With PBE+D3(BJ), we obtain for trigonal CH [P-3m1] (+3% shear deformation between [11-20] and [1-100]) (remark: without LO-TO splitting) an ω_max(Γ) of 2913 1/cm.
With PBE, we obtain for rutile (titanium dioxide) ([001] axis strained uniaxially by -1.2%) (remark: without LO-TO splitting) an ω_max(Γ) of 771 1/cm. In the lab, unstrained TiO2 (rutile, P42/mnm) shows a highest zone-centre phonon of 826 cm⁻¹ (Raman-active B2g mode).
With r2SCAN, we obtain for ZrSiC2 [P3m1] (remark: without LO-TO splitting) an ω_max(Γ) of 823 1/cm.
With RPBE, we obtain for rhombohedral ordered Mg₀.₅Cd₀.₅S [R3m] (+2% biaxial strain parallel to (0001), zero out-of-plane strain) (remark: without LO-TO splitting) an ω_max(Γ) of 301 1/cm.
Calculations on hexagonal Mo1 Se1 Te1 [P-6m2] with optB88-vdW (remark: without LO-TO splitting) yield an ω_max(Γ) of 323 1/cm.
Calculations on zinc-blende FeN [F-43m] (+1% biaxial strain in the (001) plane) with PET-OMat-S (machine-learned potential) (remark: without LO-TO splitting) yield an ω_max(Γ) of 606 1/cm.
With PET-MAD-S 1.6 (machine-learned potential), we obtain for trigonal N2 Sc1 Y1 [P3m1] (remark: without LO-TO splitting) an ω_max(Γ) of 611 1/cm.
Calculations on hexagonal Br1 N1 Ti2 [P-6m2] ((0001) biaxial strain, ε = +1%) with PBEsol (remark: without LO-TO splitting) yield an ω_max(Γ) of 429 1/cm.
Calculations on trigonal Nb2 O6 Sn1 [P-3m1] with SevenNet-0 (machine-learned potential) (remark: without LO-TO splitting) yield an ω_max(Γ) of 715 1/cm.
Calculations on orthorhombic B1 Ga1 P1 Sb1 [Pmm2] with PBEsol (remark: without LO-TO splitting) yield an ω_max(Γ) of 706 1/cm.
Calculations on tetragonal zirconium germanate (ZrGeO₄) [P4/nbm] with MACE-MPA-0+D3(BJ) (machine-learned potential) (remark: without LO-TO splitting) yield an ω_max(Γ) of 748 1/cm. Measurements on ZrGeO4 (I41/a) find a highest zone-centre phonon of 802 cm⁻¹ (powder, Raman spectroscopy).
Calculations on K2NiO2 [I4/mmm] (-2.4% biaxial strain in the (001) plane) with PW91 (remark: without LO-TO splitting) yield an ω_max(Γ) of 795 1/cm.
Calculations on Hg2SSe [P3m1] (-1% uniaxial strain along [0001]) with PET-OMat-S (machine-learned potential) (remark: without LO-TO splitting) yield an ω_max(Γ) of 226 1/cm.
With PET-MAD-S 1.6 (machine-learned potential), we obtain for dhcp aluminum (+1.5% shear deformation between [1-100] and [11-20]) (remark: without LO-TO splitting) an ω_max(Γ) of 339 1/cm.
With PBE, we obtain for hexagonal Mo1 N3 W2 [P-6m2] (remark: without LO-TO splitting) an ω_max(Γ) of 489 1/cm.
With PBE, we obtain for orthorhombic Ga1 In1 N1 Sb1 [Pmm2] (remark: without LO-TO splitting) an ω_max(Γ) of 506 1/cm.
Calculations on rock-salt CsBr [Fm-3m] (-4.5% biaxial strain in the (001) plane) with PBE (remark: without LO-TO splitting) yield an ω_max(Γ) of 91 1/cm. Measurements on unstrained CsBr (Pm-3m) find a highest zone-centre phonon of 76.39 cm⁻¹ (measured phonon dispersion).
Calculations on orthorhombic aluminum niobate (AlNbO₄) [Cmmm] ([001] axis strained uniaxially by +1%) with SevenNet-l3i5 (machine-learned potential) (remark: without LO-TO splitting) yield an ω_max(Γ) of 771 1/cm.
Calculations on wurtzite zinc sulfide [P6₃mc] with PBE (remark: without LO-TO splitting) yield an ω_max(Γ) of 322 1/cm. In the lab, ZnS (F-43m) shows a highest zone-centre phonon of 277 cm⁻¹ (Raman scattering at room temperature).
Calculations on a 2D sheet of mercuric bromide (HgBr₂) with PET-OMat-S+D3(BJ) (machine-learned potential) (remark: without LO-TO splitting) yield an ω_max(Γ) of 163 1/cm.
With PBE, we obtain for rhombohedral ordered AlP₀.₅Sb₀.₅ [R3m] ((0001) biaxial strain, ε = +1.6%) (remark: without LO-TO splitting) an ω_max(Γ) of 401 1/cm.
With MACE-MPA-0 (machine-learned potential), we obtain for orthorhombic Li2 Na1 O3 [Amm2] (remark: without LO-TO splitting) an ω_max(Γ) of 821 1/cm.
Calculations on cubic Co1 Pt1 [Pm-3m] (6 GPa) with EAM (force field) (remark: without LO-TO splitting) yield an ω_max(Γ) of 237 1/cm.
With PBE, we obtain for GaScN2 [P3m1] (on the lattice of GaAlN2) (remark: without LO-TO splitting) an ω_max(Γ) of 739 1/cm.
With PBE, we obtain for AgBiO2 [R-3m] (remark: without LO-TO splitting) an ω_max(Γ) of 523 1/cm.
With LDA, we obtain for rock-salt PbTe [Fm-3m] (remark: without LO-TO splitting) an ω_max(Γ) of 47 1/cm. As measured, it has a highest zone-centre phonon of 31.7 cm⁻¹ (a transverse optical mode, at 300 K).
Calculations on Mg2HfNbO6 [P4/mmm] with PBEsol (remark: without LO-TO splitting) yield an ω_max(Γ) of 812 1/cm.
Calculations on WS2 [P63/mmc] (-2% biaxial strain in the (0001) plane) with PBE+D3(BJ) (remark: without LO-TO splitting) yield an ω_max(Γ) of 447 1/cm. Measurements on unstrained WS2 (P63/mmc) find a highest zone-centre phonon of 438.3 cm⁻¹ (powder, 300 K, infrared reflectance).
With PBE, we obtain for B2 rubidium bromide ([110] axis strained uniaxially by +1.5%) (remark: without LO-TO splitting) an ω_max(Γ) of 66 1/cm. In the lab, RbBr (Fm-3m) shows a highest zone-centre phonon of 88 cm⁻¹ (film, far-infrared transmission).
Calculations on tetragonal ordered Si₀.₅Ge₀.₂₅Sn₀.₂₅ [P-4m2] ((110) biaxial strain, ε = -0.5%) with PET-MAD-S 1.6 (machine-learned potential) (remark: without LO-TO splitting) yield an ω_max(Γ) of 379 1/cm.
With PET-OMAD-S+D3(BJ) (machine-learned potential), we obtain for gallium antimonide (GaSb) ([001] axis strained uniaxially by -0.8%) (remark: without LO-TO splitting) an ω_max(Γ) of 226 1/cm. When GaSb (F-43m) is measured, the highest zone-centre phonon is 226 cm⁻¹ (by Raman scattering, on a bulk sample).
Calculations on trigonal Al3 In3 N4 P2 [P3m1] with PET-OMAD-S (machine-learned potential) (remark: without LO-TO splitting) yield an ω_max(Γ) of 734 1/cm.